Calculations on pyrochlore-type Sc2Si2O7 (-3% biaxial strain parallel to (111)) with LMBJ yield a calculated band gap Eg of 5.0 eV.
Calculations on orthorhombic C1 Mo1 [Cmcm, orthorhombic] (at 4 GPa) with r2SCAN-L yield a calculated band gap Eg of 0.0 eV. Experimentally, C1 Mo1 (NaCl type, Fm-3m) at ambient pressure has a band gap of 0 eV (a metal, no gap).
Calculations on tetragonal Ca1 Cu3 Ti2 [P4/mmm, tetragonal] with r2SCAN meta-GGA yield a calculated band gap Eg of 0.0 eV.
Calculations on YCo2BSi [I4mm] (on the lattice of ScCo2BSi) with r2SCAN+rVV10 yield a calculated band gap Eg of 0.0 eV.
Calculations on rhombohedral Ge1 Mg1 N2 [R-3m, rhombohedral] (+3% biaxial strain parallel to (10-10)) with HSE06 hybrid DFT yield a calculated band gap Eg of 3.2 eV. Experimentally, Ge1 Mg1 N2 (Pna21) has a band gap of 4.28 eV (film, optical transmittance).
Calculations on monoclinic Ba4 Ge1 S4 Se4 Si1 [Pm, monoclinic] with DD-RSH-CAM yield a calculated band gap Eg of 3.9 eV.
Calculations on rhombohedral Ag1 Al1 S2 [R-3m, rhombohedral] (-2.4% strain applied along the [1-100] axis) with HSE06 hybrid DFT yield a calculated band gap Eg of 2.6 eV. Experimentally, unstrained Ag1 Al1 S2 (I-42d) has a band gap of 3.13 eV (single crystal, room-temperature gap).
With optB86b-vdW, we obtain for monoclinic As1 P3 Se2 Te4 [Cm, monoclinic] a calculated band gap Eg of 0.3 eV.
Calculations on cubic Li1 O4 Rb1 S1 [F-43m, cubic] with r2SCAN meta-GGA yield a calculated band gap Eg of 5.7 eV.
With HSE06 hybrid DFT, we obtain for pyrite-type SnO2 [Pa-3] (+0.75% shear strain between [110] and [001]) a calculated band gap Eg of 2.7 eV. As measured, unstrained SnO2 (tetragonal) has a band gap of 3.6 eV (bulk value).
Calculations on stannite Cu2CdGeSe4 [I-42m] (-1.2% biaxial strain in the (001) plane) with r2SCAN+rVV10 yield a calculated band gap Eg of 0.2 eV. In the lab, unstrained Cu2CdGeSe4 (I-42m) shows a band gap of 1.14 eV (powder, external quantum efficiency edge).
With DSH, we obtain for tetragonal ordered Sn0.5Ge0.5O2 [I-4m2, tetragonal] (at 20 GPa) a calculated band gap Eg of 5.5 eV.
With PBEsol+DMFT, we obtain for tetragonal Pd1 Ta2 [I4/mcm, tetragonal] a calculated band gap Eg of 0.0 eV.
Calculations on LiIO3 [Pmn21] with DSH yield a calculated band gap Eg of 5.4 eV. When LiIO3 (P63) is measured, the band gap is 4.0 eV (298 K).
Calculations on Cd3ZnO4 [P-43m] with HSEsol yield a calculated band gap Eg of 1.1 eV. Experiment gives Cd3ZnO4 (alloy, Fm-3m) an optical gap of 2.8 eV.
Calculations on tetragonal Cu1 Hg1 Na1 Se4 Sn1 [I-4, tetragonal] (+1.2% biaxial strain parallel to (110)) with HSE06 hybrid DFT yield a calculated band gap Eg of 0.9 eV.
Calculations on tetragonal Mg5 O6 Zn1 [P-4m2, tetragonal] with DD-r2SCANH yield a calculated band gap Eg of 5.9 eV.
Calculations on Hf2ZrSe2Te4 [P3m1] (+1.6% uniaxial strain along [11-20], other dimensions held) with r2SCAN meta-GGA yield a calculated band gap Eg of 0.0 eV.
With optB88-vdW, we obtain for monoclinic As1 Nb1 P1 Ta1 [Pc, monoclinic] a calculated band gap Eg of 0.0 eV.
With mBEEF, we obtain for CaNi4O8 [R-3m] (+1.5% biaxial strain in the (0001) plane) a calculated band gap Eg of 0.2 eV.
Calculations on cubic Co1 Si1 V1 [F-43m, cubic] (+0.8% biaxial strain parallel to (001)) with DD-RSH-CAM yield a calculated band gap Eg of 1.2 eV.
With HSE06 hybrid DFT, we obtain for monoclinic In1 La1 Se3 [P21/m, monoclinic] a calculated band gap Eg of 1.5 eV.
Calculations on Ca2MgSnN [P4/mmm] with TM yield a calculated band gap Eg of 0.0 eV.
Calculations on ZnCdAt4 [P2221] (2 + 2 superlattice) with mTASK yield a calculated band gap Eg of 3.4 eV.
With HISS, we obtain for hexagonal Ni1 O2 Sn1 [P63/mmc, hexagonal] (remark: not the ground state) a calculated band gap Eg of 0.0 eV.
Calculations on tetragonal Ag1 In1 S4 Sn1 [I-4, tetragonal] with DFT-LDA yield a calculated band gap Eg of 0.9 eV.
Calculations on InSbGeTe4 [R3m] with HSEsol+SOC yield a calculated band gap Eg of 0.3 eV.
With DFT (PBEsol), we obtain for rhombohedral Ca1 Cl3 I1 Sr1 [R3m, rhombohedral] a calculated band gap Eg of 4.4 eV.
With r2SCAN+rVV10, we obtain for scheelite-type CaMoO4 [I41/a, tetragonal] (+2% axial strain along [001] at fixed cross-section) a calculated band gap Eg of 3.8 eV. As measured, unstrained CaMoO4 (I41/a) has a band gap of 4.76 eV (single crystal, optical absorption edge).
With HSE06 hybrid DFT, we obtain for tetragonal Ca1 Li1 N1 [P42/mmc, tetragonal] a calculated band gap Eg of 2.0 eV.
With HISS, we obtain for tetragonal Mg2 Sc1 Sn1 [P4/mmm, tetragonal] (at 2 GPa) a calculated band gap Eg of 0.0 eV.
With DFT (PBEsol), we obtain for HfIrSn [F-43m] a calculated band gap Eg of 0.0 eV.